Computed values

Hf<sub>2</sub>ZrVS<sub>8</sub> in P2/m, #10, P-for-S substitution (P<sub>S</sub>) (next to 2 Hf and 1 V), 1-in-16 replacement
functional: rVV10
substitutional energy: 1.76 eV

GaAl4AsSb4 in R3m, (11-20) surface, 8.6 Å film
functional: r2SCAN+D3(BJ)
remark: doubtful: it includes the strain energy of another functional's geometry
E<sub>surf</sub>: 0.73 J m⁻²

Nb<sub>2</sub>Fe in I4/mcm, #140
functional: PBEsol
ΔH<sub>f</sub>: -0.09 eV/atom

SrYAuSe<sub>3</sub> in Cmcm, #63
functional: HSE06
computed widest DOS gap near the Fermi level E<sub>F</sub>: 2.007 eV
computed HOMO-LUMO gap: 2.007 eV

K2NaGaAs2, (010) film, about 7 Å thick, with Rb for the outermost K
functional: PBEsol+D3(BJ)
CBM depth below vacuum: 1.29 eV

Zn<sub>5</sub>SeTe<sub>4</sub> in Cm, #8, (0 1 0)-oriented surface, 4.2 Å thick layer
functional: HSE06
CBM depth below vacuum: 2.69 eV

MgPd<sub>7</sub>Te<sub>2</sub> in Fmmm, #69, S-for-Te substitution (S<sub>Te</sub>), 1-in-6 replacement
functional: r²SCAN
a: 5.688 Å
cell parameter along the b axis: 5.689 Å
lattice constant c: 21.65 Å
mean distance between the dopant and its 8 nearest neighbours: 2.540 Å
relative change in volume per atom: -2.008 %

V<sub>8</sub>Au in I4/mmm, #139
functional: PBEsol
elastic stiffness constant C<sub>33</sub>: 300.1 GPa
elastic stiffness constant C<sub>44</sub>: 68.84 GPa
ν<sub>VRH</sub>: 0.345
polycrystalline longitudinal elastic wave velocity v<sub>l</sub>: 5.952 km/s
S-wave velocity of the polycrystalline material: 2.897 km/s
elastic Debye temperature θ<sub>D</sub>: 408.4 K

Cs2PdI2Cl4(100) surface in I4/mmm, 12.1 Å film
functional: HISS
computed electronic band gap: 2.38 eV

Hf<sub>4</sub>NbC<sub>2</sub>N<sub>3</sub> in I4mm, #107, (1 1 0)-oriented surface, 9.0 Å thick layer
functional: r2SCAN+SOC
work function Φ: 2.51 eV

Ti3GaCN in P-3m1, Ge substituting for Ga, 1 in 8
functional: r2SCAN+rVV10
D(E) averaged from about 0.4 eV below to about 0.4 eV above E<sub>F</sub>: 0.390 states/eV per atom

Li<sub>2</sub>BaSiTe<sub>4</sub> in I-42m, #121, (1 0 0)-oriented surface, 15.0 Å thick layer
functional: HSE06
computed direct band gap: 1.795 eV

Cu<sub>3</sub>Co in R-3m, #166
functional: PBEsol+DMFT
largest long-lived d-shell local moment in the paramagnetic state: 1.493 μB
largest equal-time local magnetic moment of any d shell: 1.774 μB
mass enhancement m*/m: 5.277

Tl<sub>2</sub>HfCl<sub>4</sub>I<sub>2</sub> in C2/m, #12
functional: PBEsol
electron band mass: 1.43 m_e

AgCu3 in Imma, (001) surface, 7.4 Å film
functional: r²SCAN
work function Φ: 4.34 eV

PdP<sub>2</sub>S<sub>6</sub> in C2, #5
functional: rVV10
remark: without LO-TO splitting
ω<sub>max</sub>(Γ): 548 cm^-1

distrontium stannate (Sr<sub>2</sub>SnO<sub>4</sub>) in Cmce, #64, (1 1 0)-oriented surface, 13.0 Å thick layer
functional: HISS
computed direct band gap: 4.888 eV
lab value: bulk Sr2SnO4 (Cmce): optical gap 4.6 eV (roughly, at an unstated temperature, by optical absorption)

TiMo<sub>3</sub>S<sub>7</sub>Se in Pm, #6, Cl-for-S substitution (Cl<sub>S</sub>) (site 6 of 7), 1-in-28 replacement
functional: r2SCAN+D3(BJ)
substitutional energy: -0.95 eV

RbAgC<sub>2</sub> in P4/mmm, #123, (1 1 0)-oriented surface, 15.8 Å thick layer
functional: HISS
ionization potential (IP): 6.00 eV

Hf<sub>3</sub>ZrTaS<sub>10</sub> in P3m1, #156, neutral vacancy on the S sublattice (V<sub>S</sub>) (site 5 of 10), calculated in a cell of 45 atoms
functional: mTASK
D(E) averaged from about 0.4 eV below to about 0.4 eV above E<sub>F</sub>: 0.280 states/eV per atom

RuCo<sub>2</sub>Cu<sub>4</sub>Au<sub>2</sub> in Immm, #71
functional: PET-OMat-S (machine-learned potential)
atomic volume: 13.4 Å^3/atom

In<sub>2</sub>SnBr<sub>2</sub>I<sub>2</sub> in P-1, #2, neutral antisite Sn on the In sublattice (Sn<sub>In</sub>), calculated in a cell of 35 atoms
functional: PBEsol
computed widest DOS gap near the Fermi level E<sub>F</sub>: 1.040 eV
computed HOMO-LUMO gap: 0.000 eV

Ta3Nb5As3P5 in Cm, neutral Nb vacancy (next to 4 As and 2 P), 32-atom cell, from the pure elements
functional: r²SCAN
defect formation enthalpy ΔH<sub>f</sub>: 3.94 eV

Zr<sub>2</sub>MnZn in P4/mmm, #123, neutral vacancy on the Zn sublattice (V<sub>Zn</sub>), calculated in a cell of 32 atoms
functional: r2SCAN+rVV10
D(E) averaged from about 0.4 eV below to about 0.4 eV above E<sub>F</sub>: 0.829 states/eV per atom